Simulation summary

compound, symmetry, case, functional, remark, calculated bandgap [eV], measured
monoclinic S2 Se1, C2, -, HSE06+D3(BJ), -, 2.38, -
monoclinic Ag2 Ga2 Se3 Te1, C2, lattice fixed to that of Ag2Al2TeSe3, r2SCAN meta-GGA, -, 0.83, -
Mg2SnTe2Se2, P2, at 6 GPa, DFT (PBEsol), -, 0.00, -
tetragonal Al4 C1 N2 O1, I-42m, 3 GPa, revTPSS, -, 1.90, -
Nb6PdAu, Pm-3, -, r2SCAN meta-GGA, -, 0.00, -
BaCd2F6, Immm, -, DD-r²SCANH, -, 8.54, -
rhombohedral Cu1 In1 O6 Si2, R32, -, HSE06 hybrid DFT, doubtful, 1.47, -
Zr2O, P-31m, -, HSE06 hybrid DFT, -, 0.00, -
tetragonal Al1 Ti3 W2, P4/mmm, -, HISS, -, 0.00, -
CdMg4S4Se, I-4m2, -4.5% biaxial strain in the (110) plane, HSE06 hybrid DFT, -, 3.59, -
monoclinic S1 Se3 Te1 Zn5, Cm, -, r2SCAN meta-GGA, -, 1.50, -
rhombohedral Na1 O2 Rh1, R3m, -, revTPSS, -, 1.36, "Na1 O2 Rh1 (R-3m): band gap = 1.8 eV (298 K, UV-vis diffuse reflectance)"